At the DFT (LDA) level, Nb4CN3 (space group Cm) shows a heat of formation of -1.27 eV per atom. At the DFT-PBE level, VNbTa2O10 (space group #6) shows a heat of formation of -2.64 eV per atom. According to DFT-PBE, SiC (space group #8) has a heat of formation of 0.44 eV per atom. Experimentally, SiC (3C, F-43m) has a formation enthalpy of -62.7 kJ/mol (298 K). At the DFT-PBEsol level, MnPdSi (space group #189) shows a heat of formation of -0.39 eV per atom. At the DFT (r2SCAN) level, NiMo2 (space group I4/mmm) shows a heat of formation of 0.26 eV per atom. According to DFT-PBEsol, Ba2AsNbO6 (space group #123) (remark: doubtful: it includes the strain energy of another functional's geometry) has a heat of formation of -2.48 eV per atom. According to DFT-PBEsol, Ga4InP4As (space group R3m) has a heat of formation of -0.32 eV per atom. At the revTPSS level, Ru4Mn (space group #166) shows a heat of formation of 0.14 eV per atom. At the DFT-PBEsol level, rhombohedral perovskite NbKO3 (R3m starting geometry) (remark: doubtful: it includes the strain energy of another functional's geometry) shows a heat of formation of -2.60 eV per atom. In experiments on NbKO3 (orthorhombic perovskite, Amm2), the formation enthalpy is -1336 kJ/mol (powder, 298 K, oxide melt solution calorimetry with thermochemical cycle). According to DFT-PBEsol, NiCoMn (space group #107) (remark: doubtful) has a heat of formation of 0.02 eV per atom. At the DFT-PBE level, AuCu3-type In3Sc (space group #221) shows a heat of formation of -0.30 eV per atom. According to PET-OMAD-S (machine-learned potential), BiAlZn6 (space group #166) has a heat of formation of 0.11 eV per atom.